Calculated properties

Compound; Symmetry; Case; Functional; Remark; Result; measured
orthorhombic CdZnTi8; Cmmm, #65; -; r2SCAN+SOC; -; volume 17.2 Å³/atom; -
trigonal Cd2MgSSe2; P3m1, #156; -; LAK; doubtful: it includes the strain energy of another functional's geometry; formation energy -0.92 eV/atom; -
orthorhombic PbHf2SiO8; Cmm2, #35; -; r²SCAN; -; theoretical band gap 1.80 eV; -
orthorhombic SiC; I2_12_12_1, #24; biaxially strained by +1% in the (001) plane, cell otherwise fixed; r²SCAN; -; "energy relative to the unstrained cell 2.777 meV/atom; mean in-plane stress, positive in tension 4.061 GPa"; -
hexagonal TaSe2; P-6m2, #187; -; r²SCAN; -; density of states within about 0.4 eV of the Fermi level 0.634 states/eV per atom; -
cubic InCuAgHf; F-43m, #216; -; OFR2; -; "density of states within about 0.2 eV of the Fermi level 0.336 states/eV per atom; mean Fermi velocity 7.185 10⁵ m/s"; -
orthorhombic Nb; Fddd, #70; pressure: 3 GPa; r²SCAN; -; volume 18.0 Å³/atom; Nb (Im-3m) at ambient pressure: volume = 17.98 Å³/atom (diffraction)
rhombohedral IrCsO2; R-3m, #166; -; GGA-PBEsol; -; "elastic constant C33 185.4 GPa; elastic constant C44 48.91 GPa; Poisson's ratio (Hill average) 0.246; longitudinal speed of sound in a polycrystal 4.827 km/s; transverse speed of sound in a polycrystal 2.802 km/s; elastic Debye temperature 378.9 K"; -
In2Ga2Se3S; Pm; -; r²SCAN; -; "mean distance from S to its nearest neighbour 2.196 Å; mean distance from Se to its nearest neighbour 2.419 Å"; -
tetragonal CuYOSe; P4/nmm, #129; -; DFT-LDA; -; "lowest optical phonon at the zone centre (negative if imaginary) 63.09 cm⁻¹; mean electronic relative permittivity 8.196; long-wavelength refractive index (mean over directions) 2.863"; -
tetragonal NiRhAg4; I422, #97; -; optB86b-vdW; -; magnetic moment 0.17 μB/atom; -
orthorhombic Sn2PtCdO6; Cmmm, #65; -; OFR2; -; volume 12.7 Å³/atom; -
trigonal Zn2SiO4; P-3m1, #164; -; vdW-DF-cx; -; theoretical smallest direct gap 2.585 eV; Zn2SiO4 (willemite, R-3): band gap = 5.4 eV
NaLa2CsTe4; P2/m; -; vdW-DF3-opt2; -; "transverse speed of sound in a polycrystal 1.674 km/s; elastic Debye temperature 163.5 K"; -
hexagonal AlAgTi; P6_3/mmc, #194; -; EAM (force field); "doubtful: it relaxed to a cell whose proportions differ from the given one's by over 8%; without LO-TO splitting"; highest zone-center phonon 268 cm-1; -
trigonal Cd3BeMg2Te6; P3m1, #156; -; r²SCAN; -; hole mass (harmonic mean over directions) 0.349 m_e; -
La2YCuO6; P2/m; -; MS-PBEl; -; formation energy -2.72 eV/atom; -
BaCuSn; P4/nmm; -; r²SCAN; -; "density of states within about 0.2 eV of the Fermi level 0.574 states/eV per atom; Drude plasma energy (mean over directions) 3.436 eV; Drude plasma energy (in the basal plane) 4.170 eV; Drude plasma energy (along c) 0.802 eV; resistivity times mean free path, ρλ (mean over directions) 20.05 10⁻¹⁶ Ω m²; resistivity times mean free path, ρλ (in the basal plane) 13.64 10⁻¹⁶ Ω m²"; -
orthorhombic NiCuAg8; Cmmm, #65; biaxially strained by +3% in the (001) plane, cell otherwise fixed; PET-OMAD-S (machine-learned potential); -; "energy relative to the unstrained cell 20.56 meV/atom; mean in-plane stress, positive in tension 6.551 GPa"; -
CoWN2; P63mc; -; MS-PBEl; not the ground state; "density of states within about 0.2 eV of the Fermi level 0.260 states/eV per atom; spin polarisation near the Fermi level -30.30 %; largest spin moment on one atom 2.283 μB"; -
hexagonal Ti4C2AsP; P-6m2, #187; -; PET-OMAD-S (machine-learned potential); -; bulk modulus 177 GPa; -
Cu2ZnPbTe4; I-42m; -; PET-OMat-S (machine-learned potential); -; formation energy -0.19 eV/atom; -
monoclinic Ag3CuNi; Cm, #8; pressure: 16 GPa; r²SCAN; without LO-TO splitting; highest zone-center phonon 241 cm-1; -
trigonal OsLiF6; P312, #149; -; r²SCAN; doubtful: two programs disagree under PBEsol; formation energy -2.36 eV/atom; -
tetragonal Ga2MnBaGe; P4/mmm, #123; biaxially strained by -1.2% in the (100) plane; N12; -; "density of states within about 0.2 eV of the Fermi level 0.401 states/eV per atom; energy relative to the unstrained cell 4.586 meV/atom; mean in-plane stress, positive in tension -3.113 GPa"; -
ScAlO3; R3c; -; GGA-PBEsol; -; elastic Debye temperature 780.4 K; -
orthorhombic Al3PAsSb; C222_1, #20; pressure: 3 GPa; r²SCAN; -; "longest distance from As to its first shell of neighbours 2.455 Å; change in volume -3.751 %"; -
rhombohedral Cd3Mg2Se3Te2; R3m, #160; -2.4% strain applied along the [0001] axis; SevenNet-0 (machine-learned potential); without LO-TO splitting; highest zone-center phonon 285 cm-1; -
tetragonal SnAg4Sb; P4mm, #99; -; OFR2; -; theoretical band gap 0.00 eV; -
tetragonal MoWHfTa; P4mm, #99; -; PET-OMat-S (machine-learned potential); -; "shear modulus (Hill average) 43.79 GPa; Young's modulus (Hill average) 121.8 GPa; elastic constant C11 265.3 GPa; elastic constant C12 148.8 GPa; elastic constant C13 147.0 GPa; elastic constant C33 255.9 GPa"; -
MgAl2O4; R3m; -; GAM; -; formation energy -2.36 eV/atom; MgAl2O4 (spinel, Fd-3m): formation enthalpy = -2299.9 kJ/mol
rock-salt ScSe; Fm-3m; +2% biaxial strain in the (001) plane; MACE-MPA-0 (machine-learned potential); without LO-TO splitting; highest zone-center phonon 197 cm-1; -